Compound	Space group	System	Functional	Remark	Result	measured
Ni2TbSi2	I4/mmm	-	r²SCAN	-	electronic DOS in a window of about ±0.2 eV centered on the Fermi energy 1.554 states/eV per atom; spin polarization ratio near the Fermi energy -66.98 %; largest on-site spin moment 5.935 μB	-
(010) Fe$_{2}$Co$_{2}$Al$_{7}$ surface	C2/m, #12	11.1 Å film	r²SCAN	doubtful	surface energy 2.1 J/m^2	-
Al$_{6}$N$_{2}$P$_{3}$As	Cm, #8	neutral P-site vacancy (V$_{P}$) (site 2 of 3), 36-atom cell, from the pure elements	r²SCAN	-	formation energy 3.4 eV	-
HfNiSb	Pmma, #51	-	PBEsol+DMFT	-	maximum long-time d-shell magnetic moment in the paramagnetic phase 0.022 μB; largest equal-time local magnetic moment of any d shell 1.032 μB; quasiparticle mass enhancement factor m*/m$_{b}$ 1.068	-
orthorhombic LuFeO3	Pnma	(001) surface, 10.1 Å film	HSE	-	ionization potential 5.6 eV	-
Zn2PN3	Cmc21	-	B3LYP	-	theoretical bandgap 4.6 eV	band gap 3.8 eV (powder, 295 K, diffuse reflectance)
(110) TiW$_{8}$ surface	I4/mmm, #139	13.4 Å film	r²SCAN	-	WF 4.9 eV	-
SrPd$_{4}$Ag	F$\bar{4}$3m, #216	-	rSCAN	-	electronic DOS in a window of about ±0.4 eV centered on the Fermi energy 0.595 states/eV per atom	-
LaRhSiN	P4/nmm, #129	neutral La-site vacancy (V$_{La}$), 32-atom cell	AM05	-	electronic DOS in a window of about ±0.4 eV centered on the Fermi energy 0.338 states/eV per atom	-
Mo$_{2}$RuSe$_{4}$	P$\bar{1}$, #2	Nb dopant on a Mo site (Nb$_{Mo}$) (site 1 of 2), 1 in 8	r²SCAN	-	unit cell dimension a 6.710 Å; b-axis length 6.750 Å; length of lattice vector c 6.807 Å; mean dopant–neighbour distance over the 9 closest atoms 2.662 Å; change in average atomic volume 0.578 %	-
Ba$_{8}$Ga$_{3}$FeSe$_{4}$	Cm, #8	-	r²SCAN	-	atomic volume 37 A^3/atom	-
Ba$_{4}$CoNi$_{3}$Ga$_{8}$	Cm, #8	-	GGA-PBEsol	-	theoretical bandgap 0.0 eV	-
CuAl5	P4/mmm	(101) surface, 8.2 Å film	vdW-DF3-opt2	-	WF 4.0 eV	-
MoNi$_{3}$	Pmmn, #59	-	EAM (force field)	doubtful: it relaxed to a cell whose proportions differ from the given one's by over 8%	atomic volume 12 A^3/atom	volume 11.90 Å³/atom (diffraction)
Na2LiTlCl6	R3	neutral Tl vacancy, 40-atom cell	r²SCAN+D3(BJ)-ATM	-	total spin magnetic moment of the cell 3 μB; largest on-site spin moment 0.438 μB	-
EuZnSbF	-	(100)-oriented film, about 8 Å thick, with P for the outermost Sb	r²SCAN	-	magnetic moment per atom 1.8 μ_B/atom	-
La$_{2}$OS$_{2}$	Ibam, #72	neutral S-site vacancy (V$_{S}$), 30-atom cell, from the pure elements	GGA-PBEsol	-	formation energy 3.7 eV	-
Cu$_{2}$SiSe$_{3}$	Cmc2$_{1}$, #36	Ga dopant on a Si site (Ga$_{Si}$), 1 in 6	HSE	doubtful: it includes the strain energy of another functional's geometry	energy of substitution -0.1 eV	-
Hf3Ge2	P4/mbm	Cd substituting for Ge, 1 in 12	GGA-PBEsol	-	electronic DOS in a window of about ±0.4 eV centered on the Fermi energy 0.681 states/eV per atom	-
ZrTiPd$_{2}$Cu$_{2}$Al$_{2}$	P$\bar{4}$m2, #115	neutral Ti antisite on the Zr site (Ti$_{Zr}$), 32-atom cell, from the pure elements	PET-OMAD-S (machine-learned potential)	-	formation energy 0.3 eV	-
Y$_{2}$Ir$_{3}$NiAl$_{4}$	P$\bar{4}$m2, #115	neutral Ni antisite on the Y site (Ni$_{Y}$), 30-atom cell	HISS	-	electronic DOS in a window of about ±0.4 eV centered on the Fermi energy 0.359 states/eV per atom	-
TaMo5Mn2Ru4	I4mm	-	r²SCAN+rVV10	-	electronic DOS in a window of about ±0.4 eV centered on the Fermi energy 1.067 states/eV per atom	-
(110) La$_{3}$CuO$_{6}$ surface	P2/m, #10	6.3 Å film	r²SCAN+D3(BJ)-ATM	-	theoretical minimum direct band gap 1.301 eV	-
Sr$_{2}$TiTaO$_{6}$	Fm$\bar{3}$m, #225	neutral Sr-site vacancy (V$_{Sr}$), 30-atom cell	r²SCAN	-	mean radial shift ⟨Δr⟩ of the defect's first neighbours (negative if inward) 0.056 Å; largest displacement magnitude among host-lattice atoms 0.114 Å	-
SrAgCu$_{2}$	R3m, #160	-	LDA	-	electronic DOS in a window of about ±0.2 eV centered on the Fermi energy 0.384 states/eV per atom; average Fermi velocity 6.961 10⁵ m/s	-
Ag$_{6}$Ni$_{2}$RhAu$_{3}$	Cmmm, #65	-	r²SCAN	-	theoretical bandgap 0.0 eV	-
NaInGe2O6	C2/c	S substituting for O (2-fold site), 1 in 24	r²SCAN	-	energy of substitution 2.9 eV	-
LaRuIrGa$_{2}$	I$\bar{4}$m2, #119	-	GGA-PBEsol	-	enthalpy of formation -0.6 eV atom⁻¹	-
Ag2In2SiS6	Cc	neutral Si-on-S antisite (site 2 of 6), 44-atom cell	HSE	-	theoretical largest E$_{g}$ near the Fermi energy 0.936 eV; theoretical HOMO-LUMO gap 0.936 eV	undoped Ag2In2SiS6 (Cc): optical gap 2.06 eV (single crystal, 200 K)
(10$\bar{1}$0) PdNiCu$_{2}$ surface	R$\bar{3}$m, #166	6.0 Å film	HISS	doubtful	WF 4.6 eV	-
ZrW$_{2}$MoS$_{8}$	Cm, #8	-	rVV10	doubtful: it relaxed to a cell whose proportions differ from the given one's by over 8%	electronic DOS in a window of about ±0.4 eV centered on the Fermi energy 0.317 states/eV per atom	-
Ga4TeSeS2	Pm, #6	two-dimensional crystal, number of layers: 2	HISS	doubtful	conduction band minimum below the vacuum level 3.5 eV	-